{"compound": "(11-20) ordered MgS0.5Se0.5 surface", "space_group": "R-3m", "system": "5.6 Å thick layer", "method": "r²SCAN", "ionisation energy [eV]": 4.79}
{"compound": "NaLiCu2TiSe4", "space_group": "P-42m", "method": "PBEsol", "heat of formation [eV atom⁻¹]": -0.83}
{"compound": "Cu2S3O12", "space_group": "R-3", "method": "PBE", "a [Å]": 8.264, "c [Å]": 22.80}
{"compound": "ZrMoS4", "space_group": "Cm", "system": "sheet, 1 layer", "method": "PBE+D3(BJ)", "⟨dNN⟩ [Å]": 2.450, "thickness between the outermost atoms [Å]": 3.206, "a [Å]": 3.315, "length of lattice vector b [Å]": 5.863}
{"compound": "(11-20) AlCu surface", "space_group": "P-6m2", "system": "4.1 Å thick layer", "method": "PBEsol", "⟨dNN⟩ [Å]": 2.444, "z_max − z_min of the slab's atomic positions [Å]": 2.869, "closest atom–atom distance [Å]": 2.385}
{"compound": "(110) bcc Ta surface", "system": "20.9 Å thick layer", "method": "r²SCAN", "N(E) within ~0.2 eV of EF [states/eV per atom]": 1.240}
{"compound": "(100) ordered CdS0.4Se0.4Te0.2 surface", "space_group": "I-4m2", "system": "6.5 Å thick layer", "method": "PBEsol", "ionisation energy [eV]": 5.32}
{"compound": "cubic Heusler Mn3Ge", "space_group": "Fm-3m", "system": "(110) surface, 8.0 Å film", "method": "PBEsol", "⟨dNN⟩ [Å]": 2.422, "z_max − z_min of the slab's atomic positions [Å]": 6.423, "closest atom–atom distance [Å]": 2.364}
{"compound": "KAg3Se2", "space_group": "C2/m", "system": "(110) surface, 8.5 Å film", "method": "PBE", "⟨dNN⟩ [Å]": 2.638, "z_max − z_min of the slab's atomic positions [Å]": 8.608, "closest atom–atom distance [Å]": 2.495}
{"compound": "InTeI", "system": "substitutional Sb on the Te site in a sheet, x_Sb = 12.5%", "method": "PBE", "remark": "doubtful", "net spin magnetic moment per cell [μ_B]": 1}
{"compound": "AlB2-type TaB2", "method": "r²SCAN", "V/N [Å^3/atom]": 9.1, "lab value": "volume 8.90 Å³/atom (diffraction)"}
{"compound": "AlCo", "space_group": "P-6m2", "system": "(11-20) surface, 5.4 Å film", "method": "PBE", "work function φ [eV]": 3.90}
{"compound": "Ta3Se2S2", "space_group": "Cm", "method": "r²SCAN", "N(E) within ~0.4 eV of EF [states/eV per atom]": 0.428}
{"compound": "CuSnO2", "space_group": "P4mm", "system": "two-dimensional structure, layer count 4", "method": "rev-vdW-DF2", "remark": "doubtful", "work function φ [eV]": 5.44}
{"compound": "ordered WSSe0.5Te0.5", "space_group": "P3m1", "system": "neutral Se on the Te site, supercell size: 24 atoms, reference: pure elements", "method": "r2SCAN+D3(BJ)", "formation energy E_f [eV]": -1.09}
{"compound": "ordered Hf0.5Ti0.5SnO4", "space_group": "P3m1", "method": "PBE", "density [g cm⁻³]": 2.877, "⟨dNN⟩ [Å]": 1.881, "a [Å]": 6.222, "c [Å]": 10.19, "average distance from Ti to its 4 nearest neighbors [Å]": 1.815, "average distance from Sn to its 4 nearest neighbors [Å]": 1.943}
{"compound": "beta-Sn3N4", "space_group": "P6_3/m", "system": "substitutional Ge on the Sn site, 1 in every 12 substituted", "method": "PBE0@PBE", "calculated largest energy gap near the Fermi level [eV]": 2.082, "calculated energy of the lowest unoccupied state relative to the highest occupied state [eV]": 2.082, "lab value": "undoped Sn3N4 (γ, spinel, Fd-3m): band gap 1.55 eV"}
{"compound": "(010) β-NaAlO2 surface", "system": "10.6 Å thick layer", "method": "PBEsol", "ionisation energy [eV]": 5.69}
{"compound": "AuCuAl4", "space_group": "I422", "system": "neutral Al on the Au site, supercell size: 24 atoms, reference: pure elements", "method": "PBE", "remark": "doubtful: it includes the strain energy of another functional's geometry", "formation energy E_f [eV]": 0.78}
{"compound": "SnSiO4", "space_group": "Cmmm", "system": "(010) surface, 16.1 Å film", "method": "HSE06@PBE", "electron affinity χ [eV]": 5.22}
{"compound": "Ag2NiSn", "space_group": "Pmn2_1", "method": "SevenNet-l3i5 (machine-learned potential)", "remark": "without LO-TO splitting", "ω_max(Γ) [cm⁻¹]": 175}
{"compound": "WMoGe2Si2", "space_group": "Amm2", "system": "neutral Si vacancy (next to 3 Ge, 3 Mo, 2 Si and 2 W), 36-atom cell, from the pure elements", "method": "r2SCAN+SOC", "remark": "doubtful: it includes the strain energy of another functional's geometry", "formation energy E_f [eV]": 2.31}
{"compound": "BeCdHgSe3", "space_group": "P3m1", "method": "LDA", "remark": "doubtful: the gap is so narrow that the bands may be crossed or inverted", "calculated energy band gap [eV]": 0.07}
{"compound": "(110) chalcopyrite AgGaS2 surface", "space_group": "I-42d", "system": "8.0 Å thick layer", "method": "PBEsol", "⟨dNN⟩ [Å]": 2.291, "z_max − z_min of the slab's atomic positions [Å]": 7.020, "closest atom–atom distance [Å]": 2.168}